triclinic Ba7TiW8O32 [P1, No. 1] was studied in B3LYP, where its formation enthalpy equals -2.84 eV atom⁻¹.
Within r²SCAN+rVV10, the (010) face of monoclinic InSbSe [Pm, No. 6] (remark: perhaps lowered by a distortion) is found to have a surface energy σ of 0.70 J m-2.
La2Rh2In [P4/mbm] was studied in r²SCAN+rVV10, where its rigidity modulus equals 27 GPa and its Young's modulus E equals 74 GPa.
Within r2SCAN, BiTi8O7 [Cmmm] is found to have an average volume per atom of 12.4 Å³ per atom.
Ag replacing Cd (AgCd) in tetragonal ordered Mg0.5Cd0.5Se [P-4m2, No. 115] was studied in the study of a defect (r²SCAN+rVV10, along one configuration coordinate), where its full width at half maximum of the defect emission at room temperature equals 0.28 eV and its defect electron-phonon coupling strength (Huang-Rhys S) equals 8.9.
rhombohedral SbSiTe3 [R-3, No. 148] was studied in r²SCAN+rVV10, where its exfoliation energy per unit area equals 17.1 meV/Å².
Within r2SCAN, the (10-13) face of hexagonal TaSi2 is found to have a surface energy σ of 2.39 J m-2.
Within HSE06, cubic K2Sn2O3 is found to have a computed lowest direct bandgap of 1.79 eV and a computed band gap including spin-orbit coupling of 1.65 eV.
Within r2SCAN, orthorhombic Sr2SiO4 [Pnma, No. 62] is found to have a D_calc of 3.96 g/cm3, an energy relative to competing phases of 52 meV/atom and a cohesive energy per atom of 6.03 eV atom⁻¹. In experiments on Sr2SiO4 (Pnma), the density is 4.5 g/cm³ (orthorhombic, 298 K).
monoclinic Y4Al2O9 [P2_1/c, No. 14] was studied in HSE06, where its computed lowest direct bandgap equals 6.09 eV, its D_calc equals 4.53 g/cm3 and its energy relative to competing phases equals 13 meV/atom. Measurements on Y4Al2O9 (P21/c) find a density of 4.497 g/cm³ (ceramic, 99.5% dense, spark plasma sintered at 1800 C, Archimedes).
Zr5C3Bi2 [R-3m] was studied in r2SCAN, where its elongation ratio of the Wulff shape equals 1, its degree of flatness of the equilibrium particle shape equals 1.26, its surface area fraction of the dominant form on the equilibrium crystal shape equals 44 %, its weighted surface energy γ̄ (Wulff shape) equals 1.348 J m-2, its formation energy of a 5 nm nanoparticle equals -0.621 eV atom⁻¹ and its sphericity of the Wulff shape equals 0.91.
Within G0W0 with the Bethe-Salpeter equation (from r²SCAN), LuYO2(O2) [Cm] (remark: estimated for the indirect exciton, with the direct one at 4.92 eV) is found to have a computed Eg^opt (G0W0+BSE) of 4.76 eV.
Within HSE06, tetragonal ZnBe3O4 [I-42m, No. 121] is found to have a computed lowest direct bandgap of 6.37 eV.
MnIn31O32 [I4mm] was studied in HSEsol (remark: the magnetic order is undecided), where its maximum on-site magnetic moment equals 3.19 μB and its magnetization equals 0.04 T.
Within r2SCAN, the (061) surface of Tb2Ni2In [Cmmm] (no spin) is found to have a surface energy σ of 1.30 J m-2.
rhombohedral ordered Cd0.8Zn0.2O [R3m, No. 160] was studied in the study of doping limits (r²SCAN, against HSE06's band edges), where its depth of the n-type pinning level below the bottom of the conduction band equals -2.12 eV, its p-type pinning level E_pin − E_VBM equals 0.78 eV and its lower of the n-type and p-type doping limits equals -2.12 eV.
orthorhombic BaMg2Ag3 [Cmcm, No. 63] was studied in r2SCAN, where its average volume per atom equals 25.1 Å³ per atom.
The (10-12) surface of AlB2-type ZrB2 [P6/mmm] was studied in r2SCAN, where its work function φ equals 3.85 eV. Measurements on ZrB2 (P6/mmm) find a work function of 3.69 eV (extrapolated to 0 K from linear high-temperature dependence).
orthorhombic TaPt3 [Pmmn, No. 59] was studied in r²SCAN+rVV10, where its rigidity modulus equals 102 GPa and its Young's modulus E equals 274 GPa.
Within an estimate of Ce³⁺'s light (r²SCAN+U ΔSCF and a learned potential's force constants), Na3GdI3Br3 [R3] is found to have an estimated Stokes shift for trivalent cerium of 0.09 eV and an estimated FWHM of each of the two Ce³⁺ emission bands at room temperature of 112 meV.
Within r2SCAN, tetragonal Cd2GeS4 [I-42m, No. 121] is found to have an average volume per atom of 25.4 Å³ per atom.
Within r²SCAN+rVV10, the (001) face of triclinic Bi2AsS2 [P-1, No. 2] is found to have a semilocal ionisation potential IP = E_vac − EV of 5.89 eV and an E_vac − E_CBM (semilocal DFT) of 5.16 eV.
monoclinic ordered CuBSe0.5S1.5 [C2, No. 5] was studied in the study of doping limits (r²SCAN, against HSE06's band edges), where its depth of the n-type pinning level below the bottom of the conduction band equals 1.68 eV, its p-type pinning level E_pin − E_VBM equals -0.70 eV and its lower of the n-type and p-type doping limits equals -0.70 eV.
The (12-30) surface of RbMo3Te3 [P63/m] was studied in RPBE (remark: perhaps lowered by a distortion), where its surface energy σ equals 0.11 J m-2.